First-principles data

With r2SCAN+D3(BJ)-ATM, we obtain for LaBi2O4Br (space group P4/mmm) (-1.6% uniaxial strain along [100]) a cell volume per atom of 18.2 Å³/atom.
With TPSS, we obtain for CaTiZnGa (space group F-43m, no. 216) a magnetization M of 0.28 μ_B/atom.
With GW (G0W0@HSE06), we obtain for 3C-aluminum nitride (+4.5% uniaxial strain along [001]) a computed Eg^dir of 6.204 eV. Measurements on AlN (F-43m) find a smallest direct gap of 5.93 eV (film, spectroscopic ellipsometry).
Calculations on Si5Ge3 (space group P-43m, no. 215) with PET-OMat-S (machine-learned potential) yield a cell volume per atom of 21.5 Å³/atom.